At the DFT-PBE level, RbC8 (No. 191) (+2% biaxial strain in the (0001) plane) shows a volume of 14 Å³/atom.

At the GFN1-xTB (tight binding) level, Ga5AlAs6 (No. 156) shows a volume of 24 Å³/atom.

At the DFT-PBE level, AuPbO2 (P63/mmc) shows a volume of 19 Å³/atom.

At the PET-OMat-S (machine-learned potential) level, Co4B3 (No. 15) shows a volume of 8 Å³/atom.

According to GFN1-xTB (tight binding), Sn (No. 225) has a volume of 20 Å³/atom. As measured, Sn (I41/amd) has a volume of 27.05 Å³/atom (diffraction).

At the DFT-r2SCAN level, Mo2WN3 (No. 36) shows a volume of 10 Å³/atom.

According to DFT-PBE, AuBiSeTe (No. 156) (at 2 GPa) has a volume of 31 Å³/atom.

According to PET-OMat-S (machine-learned potential), fluorite-type CoSi2 (No. 225) (+2% uniaxial strain along [111]) has a volume of 13 Å³/atom. Measurements on unstrained CoSi2 (Fm-3m) find a volume of 12.87 Å³/atom (diffraction).

According to PET-OMAD-S (machine-learned potential), fcc Ir has a volume of 14 Å³/atom. In experiments on Ir (Fm-3m), the volume is 14.15 Å³/atom (diffraction).

According to PBE+U, Rb4MgNi3F12 (No. 65) has a volume of 14 Å³/atom.

At the PET-OMat-S (machine-learned potential) level, olivine LiMnPO4 (-1.5% uniaxial strain along [001]) (remark: not the ground state) shows a volume of 11 Å³/atom. As measured, unstrained LiMnPO4 (Pnma) has a volume of 10.81 Å³/atom (diffraction).

According to SevenNet-0+D3(BJ) (machine-learned potential), monoclinic GaInO3 has a volume of 13 Å³/atom. In the lab, GaInO3 (P63/mmc) shows a volume of 11.42 Å³/atom (diffraction).

According to PET-MAD-S 1.6 (machine-learned potential), BaCaF4 (R-3m) has a volume of 17 Å³/atom.

According to DFT-PBE, BaHfH6 (R-3m) (at 6 GPa) has a volume of 9 Å³/atom.

According to DFT-r2SCAN, Hf3Nb3C4 (P3m1) (at 16 GPa) has a volume of 13 Å³/atom.

According to vdW-DF-cx, CdSnO2 (No. 99) has a volume of 17 Å³/atom.

According to PET-OMat-S (machine-learned potential), cubic perovskite KNiF3 (+2.4% uniaxial strain along [110]) has a volume of 14 Å³/atom.

At the GFN1-xTB (tight binding) level, Ti7NbN8 (No. 12) shows a volume of 9 Å³/atom.

According to DFT-PBE, ReFeAs (No. 189) has a volume of 13 Å³/atom.

At the r2SCAN+rVV10 level, HfSSe (No. 156) shows a volume of 24 Å³/atom.

According to rev-vdW-DF2, Sn2AsF (No. 31) has a volume of 25 Å³/atom.

According to rigid-ion Morse (force field), Mg2ZnO3 (No. 164) (+0.8% uniaxial strain along [1-100]) has a volume of 9 Å³/atom.

According to DFT-PBE, 24R-SiC (R3m) (+1.6% biaxial strain in the (10-10) plane) has a volume of 11 Å³/atom. In the lab, unstrained SiC (24-layer polytype, R3m) shows a volume of 10.37 Å³/atom (diffraction).

At the PBE+D3(BJ) level, W3ReS8 (No. 187) shows a volume of 17 Å³/atom.